Simulation summary

AsC2GaV4 [P-6m2, #187] was studied in PET-OMAD-S (machine-learned potential), where its volume equals 11.6 Å³ per atom.
IrSe4Sn [C2/m, #12] was studied in HSE06+D3(BJ), where its formation energy equals -0.39 eV per atom.
CdPb5Se6 [C2/m, #12] was studied in DFT-LDA, where its volume equals 26.2 Å³ per atom.
Within SevenNet-0 (machine-learned potential), CuLuOS [Cmme, #67] is found to have a shear modulus (Hill average) of 28.00 GPa, a Young's modulus (Hill average) of 76.60 GPa, a Poisson's ratio (Hill average) of 0.368, a longitudinal speed of sound in a polycrystal of 4.192 km/s, a transverse speed of sound in a polycrystal of 1.917 km/s and an elastic Debye temperature of 257.3 K.
In2PtRhTi2 [P-6m2, #187] was studied in DFT (PBEsol), where its volume equals 16.6 Å³ per atom.
Within r2SCAN meta-GGA, Ni6SbTa [Cmmm, #65] is found to have a density of states within about 0.2 eV of the Fermi level of 0.516 states/eV per atom.
Within r2SCAN meta-GGA, CuNb2 [I4/mcm, #140] is found to have a density of 8.618 g/cm³, a mean distance to the nearest neighbour of 2.588 Å, a lattice constant a of 6.304 Å, a lattice constant c of 4.837 Å and a mean distance from the Cu site to its 10 nearest neighbours of 2.622 Å.
Within DFT (PBEsol), As2BaCu2 [P4/mmm, #123] (at the lattice parameters of BaPd2As2) is found to have a lowest optical phonon at the zone centre (negative if imaginary) of 64.68 cm⁻¹.
Within HSE06 hybrid DFT, Cu2ZnSnS4 [I-4] is found to have a volume of 20.2 Å³ per atom. Experiment gives it a volume of 20.02 Å³/atom (293 K, diffraction).
Within r2SCAN+rVV10, ZrTiGe [I4/mmm] (remark: doubtful: it includes the strain energy of another functional's geometry) is found to have a formation energy of -0.81 eV per atom.
Mo2NiRh [I4/mmm, #139] was studied in HSE06 hybrid DFT, where its density of states within about 0.2 eV of the Fermi level equals 0.580 states/eV per atom and its mean Fermi velocity equals 5.059 10⁵ m/s.
Within SOGGA11, GaInO4Zn [R3m, #160] (-0.5% (10-10) biaxial strain) is found to have an energy relative to the unstrained cell of 0.536 meV/atom and a mean in-plane stress, positive in tension of -1.076 GPa.
AlHf4In [P-6m2, #187] was studied in r2SCAN meta-GGA, where its volume equals 20.7 Å³ per atom.
AlBGa2N4 [P-42m, #111] was studied in DFT-LDA, where its formation energy equals -0.96 eV per atom.
AgAl3NiPt [P4mm, #99] (at the lattice parameters of PtNiCuAl3) was studied in AM05, where its density of states within about 0.2 eV of the Fermi level equals 0.278 states/eV per atom.
TiZr [I4/mmm, #139] was studied in DFT (PBEsol), where its volume equals 19.3 Å³ per atom.
AsPtSc [F-43m, #216] was studied in r2SCAN meta-GGA, where its longitudinal speed of sound in a polycrystal equals 4.653 km/s, its transverse speed of sound in a polycrystal equals 2.345 km/s and its elastic Debye temperature equals 292.0 K.
Within optB88-vdW, C4CrTi4 [I4/m, #87] is found to have a density of states within about 0.2 eV of the Fermi level of 0.435 states/eV per atom, a spin polarisation near the Fermi level of 26.27 % and a largest spin moment on one atom of 2.031 μB.
Cu2Ge4Sb5As [Cm] was studied in DFT (PBEsol), where its density of states within about 0.4 eV of the Fermi level equals 0.183 states/eV per atom, its shear modulus (Hill average) equals 26.58 GPa, its Young's modulus (Hill average) equals 69.35 GPa, its highest zone-centre vibration of the computed cell equals 258.4 cm⁻¹, its energy of mixing from CuGe2As3 and CuGe2Sb3 in the Imm2 structure equals -0.104 meV/atom and its Poisson's ratio (Hill average) equals 0.304.
Within r2SCAN+rVV10, PtSiSrZn2 [I4mm, #107] is found to have a density of states within about 0.2 eV of the Fermi level of 0.314 states/eV per atom.
Within PBEsol+D3(BJ), half-Heusler LiNZn is found to have a calculated smallest direct gap of 0.578 eV. As measured, it has a band gap of 1.98 eV (photoacoustic spectroscopy).
Within HSE06 hybrid DFT, CuIr2Ta [I4/mmm, #139] (-1.6% (001) biaxial strain) is found to have a lowest optical phonon at the zone centre (negative if imaginary) of 133.1 cm⁻¹.
MgSeTe4Zn4 [R3m, #160] was studied in PET-OMat-S (machine-learned potential), where its elastic constant C44 equals 16.02 GPa, its Poisson's ratio (Hill average) equals 0.303, its longitudinal speed of sound in a polycrystal equals 3.673 km/s, its transverse speed of sound in a polycrystal equals 1.952 km/s and its elastic Debye temperature equals 210.6 K.
Within DFT (PBEsol), Sc2AsSe [P4/mmm] (remark: without LO-TO splitting) is found to have a highest zone-center phonon of 260 cm⁻¹.